Calculated properties

We ran revPBE on monoclinic Y2ScAlN4 (P2/m, no. 10) and found that its computed widest gap near the Fermi level is 0.254 eV and its computed gap between filled and empty levels is 0.254 eV.
We ran DFT (PBEsol) on NbMo2 (P-3m1) and found that its density of states within about 0.4 eV of the Fermi level is 0.894 states/eV per atom.
When rhombohedral Pd6TeSe5 (R32, no. 155) is calculated with DFT (r2SCAN) (remark: doubtful: it includes the strain energy of another functional's geometry), the energy of mixing from PdSe and PdTe in the P63/mmc structure is 7.795 meV/atom.
We ran DFT (PBE) on a neutral S vacancy (site 3 of 3) in a sheet of W4SeS7 (36-atom simulation cell) (remark: doubtful) and found that its ionization potential is 5.58 eV.
We ran DFT (PBE) on monoclinic AlB3P2Sb2 (Pm, no. 6) and found that its volume is 17.0 Å³ per atom.
When W7Mo (C2/m) is calculated with DFT (r2SCAN), the density of states within about 0.4 eV of the Fermi level is 0.449 states/eV per atom.
When the (100) surface plane of ThCr2Si2-type BaPd2As2 (t_film = 6.8 Å) is calculated with DFT (PBE) (remark: doubtful), the density of states within about 0.2 eV of the Fermi level is 0.581 states/eV per atom.
We ran MACE-MPA-0 (machine-learned potential) on a neutral Ti-on-Ba antisite (site 1 of 2) in BaTiO3 (C2221) (30-atom cell, from the pure elements) and found that its formation energy is 2.39 eV.
We ran DFT (PBE) on the (010) surface plane of orthorhombic VWSi4 (Cmmm, no. 65) (t_film = 7.8 Å) (remark: doubtful: it includes the strain energy of another functional's geometry) and found that its surface energy is 2.32 J/m².
When rhombohedral PbCdTe2 (R-3m, no. 166) is calculated with DFT (PBE) (remark: doubtful), the density of states within about 0.4 eV of the Fermi level is 0.135 states/eV per atom.
When the (110) surface plane of L10 NiPd (t_film = 5.8 Å) is calculated with DFT (PBE), the mean distance to the nearest neighbour is 2.576 Å, the distance between the film's outermost nuclei is 3.891 Å and the shortest distance between two atoms is 2.525 Å.
When the (110) surface of rock-salt TaC (Fm-3m) (15.7 Å film) is calculated with DFT (LDA), the work function is 4.11 eV. When TaC (Fm-3m) is measured, the work function is 3.7 eV (in vacuum, approximate).
When the (001) surface of B20 NiSi (P213) (11.2 Å film) is calculated with DFT (PBE) (remark: doubtful: it includes the strain energy of another functional's geometry), the surface energy is 0.70 J/m².
When the (010) surface plane of orthorhombic V2HfTa2C5 (Immm, no. 71) (t_film = 8.8 Å) is calculated with DFT (PBEsol), the mean distance to the nearest neighbour is 2.084 Å, the distance between the film's outermost nuclei is 6.778 Å and the shortest distance between two atoms is 1.931 Å.
We ran PET-OMAD-S (machine-learned potential) on the (11-20) surface plane of trigonal SrAl2Si2 (P-3m1, no. 164) (t_film = 12.5 Å) and found that its surface energy is 0.91 J/m².
When the (010) surface of AlNbO4 (Pbcn) (16.9 Å film) is calculated with revPBE, the ionization potential is 6.49 eV.
We ran DFT (PBE) on the (100) surface plane of monoclinic Pb2Si3C5 (C2, no. 5) (t_film = 11.2 Å) and found that its mean distance to the nearest neighbour is 1.920 Å, its distance between the film's outermost nuclei is 11.94 Å and its shortest distance between two atoms is 1.566 Å.
We ran DFT (PBE) on the (11-20) surface plane of rhombohedral GeSi3 (R3m, no. 160) (H-terminated 3.9 Å slab) and found that its ionization potential is 5.04 eV.
We ran DFT (PBE) on tetragonal Y4P2Se2S (P-42m, no. 111) and found that its transverse speed of sound in a polycrystal is 1.444 km/s and its elastic Debye temperature is 155.0 K.
We ran DFT (PBEsol) on cubic MgCuSn (F-43m, no. 216) and found that its lattice constant a is 6.153 Å, its density is 5.891 g/cm³, its mean distance to the nearest neighbour is 2.664 Å and its shortest distance between two atoms is 2.664 Å. As measured, MgCuSn (F-43m) has a = 6.262 Å (MgAgAs type).
When rhombohedral InAlGa2O6 (R3, no. 146) is calculated with MACE-MPA-0 (machine-learned potential), the elastic constant C44 is 73.66 GPa, the highest zone-centre vibration of the computed cell is 650.2 cm⁻¹, the energy of mixing from InGa3O6 and InAl3O6 in the R3 structure is -3.591 meV/atom, the Poisson's ratio (Hill average) is 0.300, the longitudinal speed of sound in a polycrystal is 7.002 km/s and the transverse speed of sound in a polycrystal is 3.745 km/s.
We ran DFT (PBE) on the (11-20) surface plane of hexagonal SnGe (P6_3/mmc, no. 194) (t_film = 9.7 Å) (remark: doubtful: it includes the strain energy of another functional's geometry) and found that its surface energy is 0.51 J/m².
When the (11-20) surface plane of trigonal Ga2AlAsSb2 (P3m1, no. 156) (t_film = 6.4 Å) is calculated with DFT (LDA) (remark: doubtful: it includes the strain energy of another functional's geometry), the surface energy is 0.70 J/m².
We ran DFT (r2SCAN) on a Pb dopant on a Sn site (site 1 of 2) in orthorhombic Ni2CuSn (Amm2, no. 38) (1/8 substitution) (remark: doubtful: it includes the strain energy of another functional's geometry) and found that its substitution energy is 1.11 eV.
We ran DFT (PBE) on the (10-11) surface plane of hexagonal NbFe6Ge6 (P6/mmm, no. 191) (t_film = 11.5 Å) and found that its mean distance to the nearest neighbour is 2.484 Å, its distance between the film's outermost nuclei is 10.26 Å and its shortest distance between two atoms is 2.375 Å.
We ran revPBE+D3(BJ) on a neutral N-on-C antisite defect (site 2 of 2) in rhombohedral Hf4C3N (R-3m, no. 166) (32-atom supercell, elemental reference states) and found that its formation energy is -1.80 eV.
When an Al dopant on a Si site (site 3 of 3) in trigonal MoSi3C4 (P3m1, no. 156) (1/12 substitution) is calculated with DFT (LDA) (remark: doubtful: it includes the strain energy of another functional's geometry), the substitution energy is 1.09 eV.
When the (100) surface of SnGeSi4 (Imm2) (6.0 Å film, hydrogen-capped) is calculated with DFT (PBE), the distance between the film's outermost nuclei other than H is 4.113 Å and the shortest distance between two atoms other than H is 2.358 Å.
We ran LAK on a Pb dopant on an In site in monoclinic K2NaInP2 (C2/c, no. 15) (1/4 substitution) and found that its computed widest gap near the Fermi level is 0.734 eV and its computed gap between filled and empty levels is 0.000 eV.
We ran HSE06@PBE on a sheet of monoclinic SnGeSSe (Pm, no. 6) (1L) and found that its computed smallest direct gap is 2.044 eV.
We ran HSE06@PBE on 3C-SiC and found that its computed band gap is 2.26 eV. In experiments on it, the band gap is 2.2 eV (β (cubic, diamond-type)).
When post-perovskite CaPtO3 is calculated with DFT (PBE), the lattice constant a is 3.183 Å, the lattice constant b is 9.994 Å and the lattice constant c is 7.426 Å. Experimentally, it has a = 3.126, b = 9.92, c = 7.351 Å (on the paper's own axes).